At the r2SCAN level, CuO₈V₃ (space group C2/m, monoclinic) ((010)-plane biaxial strain: +1%, cell clamped out of plane) (remark: doubtful: the result may have an error that comes from the set-up or the analysis) shows a net magnetic moment of 0.15 μB/atom. According to LDA, cubic BaFeO3 (space group Pm-3m) (+2.4% uniaxial strain along [001], other dimensions held) has a net magnetic moment of 0.71 μB/atom. In experiments on unstrained BaFeO3 (cubic perovskite, Pm-3m), the saturation moment per atom is 0.7 μB (powder, in a saturating field, magnetisation). At the PBEsol+U level, wolframite-type NiMoO4 (space group P2/c) (spins up-up-down) shows a net magnetic moment of 0.11 μB/atom. According to r2SCAN, CoIn₂Pd₃ (space group Cm, monoclinic) has a net magnetic moment of 0.29 μB/atom. At the HSE06 level, Sc2CoSn (space group P4/mmm) (remark: doubtful) shows a net magnetic moment of 0.25 μB/atom. According to PBEsol, Mn2N (space group Pnnm) (+1% biaxial strain in the (001) plane) has a net magnetic moment of 1.23 μB/atom. At the HSE12s level, Ag₁₄CoRu (space group Cmmm, orthorhombic) shows a net magnetic moment of 0.24 μB/atom. At the v2-sregTM level, C₂GeMn₄Sc₂Si (space group Amm2, orthorhombic) (strained +6.75% in shear between [100] and [001]) shows a net magnetic moment of 0.58 μB/atom.